First-principles data

W4Ni11Pt (I-42m) | r2SCAN | lattice constant a 6.481 Å | lattice constant c 9.247 Å
KAgF4 (I4/mcm) | HSE06 | lattice constant a 5.990 Å | lattice constant c 11.60 Å; vs observed: a = 5.9, c = 11.15 Å (KBrF4 type, X-ray powder diffraction)
LiTaF6 (R-3) | r2SCAN | lattice constant a 5.125 Å | lattice constant c 13.61 Å; vs observed: a = 5.32, c = 13.618 Å (299 K, synchrotron powder XRD)
hexagonal calcium antimonide (CaSb) (P-62m, #189), bismuth-on-antimony substitution (Bi_Sb) (site 2 of 2), 1 in 18 | r2SCAN | lattice constant a 8.407 Å | lattice constant c 6.425 Å | mean distance from the doped site to its 8 nearest neighbours 3.246 Å | change in volume per atom 0.335 %